Calculations on a neutral Au-site vacancy (7-fold site) in rhombohedral BiAu3Mg4 in R-3m, No. 166 (calculated in a cell of 32 atoms) with PBEsol yield an electronic DOS in a window of about ±0.4 eV centered on the Fermi energy of 0.283 states/eV per atom.
Calculations on a Zn atom occupying an Al lattice site (next to 2 N) in orthorhombic Al3NP2 in Imm2, No. 44 (on 1 of 27 sublattice sites) with r2SCAN yield a substitution energy of 1.49 eV.
With HSE06, we obtain for an Y atom occupying a Sc lattice site (site 2 of 2) in monoclinic Sc6PTe3Se2 in C2/m, No. 12 (on 1 of 18 sublattice sites) an electronic DOS in a window of about ±0.4 eV centered on the Fermi energy of 0.344 states/eV per atom.
Calculations on a neutral Al-site vacancy in trigonal AlGaInN3 in P3m1, No. 156 (24-atom simulation cell, with respect to the elemental phases) with r2SCAN yield a defect formation enthalpy ΔHf of 8.25 eV.
With LDA, we obtain for an Y atom occupying a Nb lattice site in trigonal Nb2C (niobium subcarbide) in P-3m1, No. 164 (on 1 of 18 sublattice sites) an electronic DOS in a window of about ±0.4 eV centered on the Fermi energy of 0.589 states/eV per atom.
With HSE06, we obtain for cubic CuNi4Se8 in F-43m, No. 216 an electronic DOS in a window of about ±0.4 eV centered on the Fermi energy of 0.407 states/eV per atom.
Calculations on Zn substituting for Co in CoNiCu2 in P-6m2 (25% Zn) with r2SCAN+rVV10 yield an electronic DOS in a window of about ±0.4 eV centered on the Fermi energy of 0.729 states/eV per atom, a degree of spin polarisation around EF of -47.66 %, a total spin magnetic moment of the cell of 6.846 μB and a max. atomic spin moment ms of 1.928 μB.
With r2SCAN, we obtain for a (110) slab of tetragonal Co2Ti3 in P4/mmm, No. 123 (8.3 Å slab) (remark: doubtful: two programs disagree under PBEsol) a magnetic moment per atom of 0.12 μB per atom.
With r2SCAN, we obtain for BaCoO3 in R-3m an electronic DOS in a window of about ±0.4 eV centered on the Fermi energy of 0.471 states/eV per atom, a degree of spin polarisation around EF of -94.71 % and a max. atomic spin moment ms of 0.741 μB. When BaCoO3 (hexagonal, chains of face-sharing CoO6 octahedra, P63/mmc) is measured, the ordered moment is 0.53 μB (for Co, neutron powder diffraction).
Calculations on a Si atom occupying a P lattice site (site 2 of 2) in trigonal Ga6P5As in P31m, No. 157 (on 1 of 15 sublattice sites) with HSE06 yield a calculated width of the largest electronic gap close to EF of 1.749 eV and a calculated gap between the highest occupied and lowest unoccupied levels of 0.000 eV.
With HISS, we obtain for β-molybdenum diboride in R-3m, No. 166 an electronic DOS in a window of about ±0.4 eV centered on the Fermi energy of 0.227 states/eV per atom.
Calculations on tetragonal InPd2La2 in P4/mbm, No. 127 with HSE06 yield an electronic DOS in a window of about ±0.4 eV centered on the Fermi energy of 0.524 states/eV per atom.
Calculations on a (100) film of Sc4Ga2O (about 8 Å thick (on the ordered crystal's own axes)) with r2SCAN-L yield an electronic DOS in a window of about ±0.2 eV centered on the Fermi energy of 0.781 states/eV per atom.
With r2SCAN+SOC, we obtain for a neutral Rh-site vacancy in orthorhombic PtRh2Zr5 in Fmmm, No. 69 (calculated in a cell of 32 atoms) an electronic DOS in a window of about ±0.4 eV centered on the Fermi energy of 1.007 states/eV per atom.
Calculations on trigonal Al6Au3Co in P3m1, No. 156 with LDA yield a calculated Eg of 0.00 eV.
With PBEsol, we obtain for cubic ordered PuSb0.25P0.75 in Pm-3m, No. 221 a magnetic moment per atom of 2.49 μB per atom.
With vdW-DF2, we obtain for tetragonal Al4Fe5Si in P4/mmm, No. 123 an electronic DOS in a window of about ±0.2 eV centered on the Fermi energy of 1.044 states/eV per atom, a degree of spin polarisation around EF of -46.76 % and a max. atomic spin moment ms of 0.655 μB.
With r2SCAN, we obtain for tetragonal Pd3V2 in I4/mmm, No. 139 an atomic volume of 14.1 Å3/atom.
Calculations on a neutral B interstitial in BaMgGa3 in I-4m2 (25-atom cell, from the pure elements) with PET-OMAD-S (machine-learned potential) yield a defect formation enthalpy ΔHf of 1.66 eV.
Calculations on a (10-10) slab of hexagonal CdPdLa in P-62m, No. 189 (19.8 Å slab) with r2SCAN yield a mean nearest-neighbour distance of 2.921 Å, a geometric slab thickness excluding atomic radii of 18.47 Å and a minimum nearest-neighbour distance of 2.801 Å.
Calculations on a nanosheet of orthorhombic NpI3 (neptunium triiodide) in Cmcm, No. 63 (3 monolayers) with rVV10 yield a max. atomic spin moment ms of 3.847 μB.
With PBEsol, we obtain for Zr2TiN2 in C2/m an enthalpy of formation of -1.66 eV atom⁻¹.
With PET-OMat-S (machine-learned potential), we obtain for a neutral N vacancy (next to 1 Al and 3 Ga) in Ga4Al3N3P4 in Cm (42-atom cell, from the pure elements) a defect formation enthalpy ΔHf of 2.42 eV.
Calculations on tetragonal Al5Pd4Co in P4/mmm, No. 123 with r2SCAN (remark: without LO-TO splitting) yield a highest Γ-point phonon frequency of 393 cm⁻¹.